DFT results

| crystal | symmetry | case | method | volume [Å³ per atom] | measured |
|---|---|---|---|---|---|
| rocksalt zirconium nitride | - | -1.5% biaxial strain in the (001) plane | WC | 11.6 | unstrained ZrN (Fm-3m): volume = 11.99 Å³/atom (diffraction) |
| antiperovskite K$_{3}$OI | - | at 2 GPa | PBEsol | 27.0 | K3OI (Pm-3m) at ambient pressure: volume = 29.49 Å³/atom (diffraction) |
| Al$_{2}$CaGe$_{2}$ | No. 164 | - | PBEsol | 21.1 | volume = 21.68 Å³/atom (293 K, diffraction) |
| AgSb | P-6m2 | - | PBEsol | 22.1 | - |
| Al$_{2}$TaW | No. 123 | - | LDA | 15.4 | - |
| gold(I) sulfide | No. 224 | - | PBE | 25.7 | volume = 21.09 Å³/atom (diffraction) |
| rock-salt NaBr | Fm-3m | at 6 GPa | PET-OMAD-S (machine-learned potential) | 21.7 | NaBr (Fm-3m) at ambient pressure: volume = 26.65 Å³/atom (305 K, diffraction) |
| AlGa$_{2}$P$_{2}$N | No. 119 | - | PBEsol | 17.0 | - |